Simulation summary

Mo$_3$Ru$_3$Al$_5$ (#8) ((001) biaxial strain, ε = -1.2%) was studied in LDA, where its V/N equals 14.1 Å^3/atom.
InN (#216) was studied in PBE, where its B$_0$ equals 124 GPa. Experiment gives InN (wurtzite, P63mc) a bulk modulus of 140 GPa (X-ray).
Within r²SCAN+D3(BJ), 1T-TiSe$_2$ ((0001) biaxial strain, ε = -1%) is found to have a lowest zone-center optical phonon frequency (negative if imaginary) of 146.0 cm^-1.
InTe (C2/m) was studied in PET-MAD-S 1.6+D3(BJ) (machine-learned potential) (remark: doubtful: it relaxed to a cell whose proportions differ from the given one's by over 8%), where its B$_0$ equals 24 GPa. When InTe (I4/mcm) is measured, the bulk modulus is 28.7 GPa (high-pressure diffraction).
KAgN$_2$O$_4$ (#8) was studied in SevenNet-l3i5+D3(BJ) (machine-learned potential), where its lowest zone-center optical phonon frequency (negative if imaginary) equals 28.42 cm^-1.
CdZnS2 (P63mc) (+2% biaxial strain in the (10-10) plane, other dimensions held) was studied in LDA, where its computed direct gap E$_g$,dir equals 1.250 eV.
WSiC2 (P63mc) (-3% biaxial strain in the (0001) plane, other dimensions held) was studied in PBE, where its ⟨d$_{NN}$⟩ equals 1.900 angstrom, its shortest Si–X distance (X in the first shell) equals 1.833 angstrom and its longest Si–neighbour distance in the first coordination sphere equals 1.922 angstrom.
ordered Mg$_{0.5}$Zn$_{0.5}$GeO$_3$ (#146) ((0001) biaxial strain, ε$_∥$ = +2%, ε$_⊥$ = 0) was studied in rigid-ion Morse (force field), where its energy relative to the unstrained structure equals 12.38 meV atom⁻¹ and its direction-averaged in-plane stress σ$_{ip}$ (positive for tension) equals 9.663 GPa.
ReVS4 (P-6m2, No. 187) was studied in MACE-MPA-0 (machine-learned potential) (remark: doubtful: it includes the strain energy of another functional's geometry), where its heat of formation equals -0.53 eV/atom.
Within PBE, PrCr$_{12}$C$_6$ (#166) is found to have a lattice parameter a of 9.466 angstrom and a unit-cell edge length c of 7.679 angstrom.
ordered Pb$_3$Cd$_{0.5}$Zn$_{0.5}$Se$_4$ (#10) was studied in RPBE, where its hole effective mass m$_h$* harmonically averaged over directions equals 0.208 m₀.
Within r2SCAN, ordered PbS$_{0.5}$Se$_{0.5}$ (#166) is found to have a lowest zone-center optical phonon frequency (negative if imaginary) of 35.66 cm^-1.
Within PBEsol, spinel MgSc$_2$S$_4$ is found to have a lowest zone-center optical phonon frequency (negative if imaginary) of 86.90 cm^-1, an average electronic part of the relative permittivity of 6.611, an isotropically averaged refractive index n(λ → ∞) of 2.571 and a birefringence Δn (n$_e$ − n$_o$) of 0.000.
Within PBE, IrAgCd4Al2 (R3m) is found to have a V/N of 20.5 Å^3/atom.
An atomically thin sheet of BAs was studied in r2SCAN, where its ⟨d$_{NN}$⟩ equals 1.945 angstrom, its z$_{max}$ − z$_{min}$ of the atomic positions equals 0.000 angstrom, its lattice parameter a equals 3.369 angstrom and its mean As-site bond distance (CN = 3) equals 1.945 angstrom.
TiMn2 (P63/mmc) (-2.4% biaxial strain in the (0001) plane) was studied in PBE, where its out-of-plane strain normal to (0001) equals 2.267 %.
Within PET-OMAD-S (machine-learned potential), TaHf$_5$CN$_5$ (#156) is found to have a V/N of 11.4 Å^3/atom.
An atomically thin sheet of WS$_2$ (under an in-plane biaxial strain of +0.75%) was studied in HSE06, where its VBM depth below vacuum equals 6.07 eV.
GaSb2 (Pa-3) was studied in optB88-vdW (remark: doubtful), where its density of states within about 0.4 eV of the Fermi energy equals 0.619 states/eV per atom.
VCl (#225) was studied in PBEsol (remark: not the ground state), where its net spin moment equals 1.68 μB/atom.
Within rev-vdW-DF2, In$_4$NI (#156) is found to have a volumetric mass density of 6.744 g/cm3, a ⟨d$_{NN}$⟩ of 2.849 angstrom, a lattice parameter a of 3.634 angstrom, a unit-cell edge length c of 25.85 angstrom and an average In-site bond length (first coordination sphere) of 2.999 angstrom.
Within MACE-MPA-0 (machine-learned potential), ZrRuN (Pmn21) is found to have a heat of formation of -0.64 eV/atom.
NbRhCoAg (#47) ((001) biaxial strain, ε = +3%) was studied in WC, where its density of states within about 0.2 eV of the Fermi energy equals 0.296 states/eV per atom and its average band velocity magnitude at E$_F$ equals 3.531 10⁵ m/s.
Within LDA, GaSc5N6 (P-6m2) (+3% uniaxial strain along [0001]) is found to have an electron effective mass of 0.51 m₀.
Within LDA, an atomically thin sheet of ScTeCl (in-plane uniaxial ε = +3.6%, ⊥ shortest lattice translation, other dimensions kept constant) (remark: without LO-TO splitting) is found to have an ω$_{max}$(Γ) of 454 cm^-1.
Within PET-OMat-S (machine-learned potential), Sr2SmIn (Fm-3m, No. 225) is found to have a lowest zone-center optical phonon frequency (negative if imaginary) of 45.22 cm^-1.
Sb (#221) was studied in PBE, where its density of states within about 0.2 eV of the Fermi energy equals 0.501 states/eV per atom and its average band velocity magnitude at E$_F$ equals 15.67 10⁵ m/s.
Within PBEsol, Al$_4$In$_7$GaN$_{12}$ (#156) (remark: without LO-TO splitting) is found to have an ω$_{max}$(Γ) of 731 cm^-1.
ordered GeS$_{0.5}$Se$_{1.5}$ (#156) was studied in rSCAN, where its computed band-gap energy equals 0.00 eV.
Sn5C (P3m1) was studied in PBEsol, where its volumetric mass density equals 5.954 g/cm3, its ⟨d$_{NN}$⟩ equals 2.519 angstrom, its lattice parameter a equals 4.235 angstrom, its unit-cell edge length c equals 10.87 angstrom and its average Sn-site bond length (first coordination sphere) equals 2.690 angstrom.
An atomically thin sheet of InS (under an in-plane biaxial strain of +0.5%) was studied in r2SCAN, where its hole effective mass m$_h$* harmonically averaged over directions equals 0.530 m₀.
Within PBEsol, monoclinic CoGe (#12) ((001) biaxial strain, ε = +1.2%) is found to have a lattice parameter a of 11.67 angstrom, a lattice constant b of 3.757 angstrom, a unit-cell edge length c of 4.829 angstrom, a volumetric mass density of 8.379 g/cm3, a ⟨d$_{NN}$⟩ of 2.379 angstrom and a shortest Ge–X distance (X in the first shell) of 2.366 angstrom. Experimentally, CoGe (C2/m) has a = 11.65, b = 3.807, c = 4.945 Å (on the paper's own axes). Experimentally, unstrained CoGe (Ni3Sn4 type, C2/m) has a density of 8.24 g/cm³ (pycnometric).